PBE predicts that Ru2FeSn (Fm-3m) has a formation energy per atom of 0.01 eV/atom.
r2SCAN gives PbMo6Se6S2 (P1) a density ρ of 6.92 g/cc, an energy relative to competing phases of 12 meV/atom, a cohesive energy per atom of 4.51 eV/atom and an electronic DOS g(E$_{F}$) of 0.30 per eV per atom.
r2SCAN predicts that L12 Mn3Sb (Pm-3m) has an incompressibility of 71 GPa.
Experiment gives Na2S (Fm-3m) a volume of 23.39 Å³/atom (diffraction). r2SCAN gives sodium sulphide (Pmm2) a volume per atom of 23.9 Å3/atom.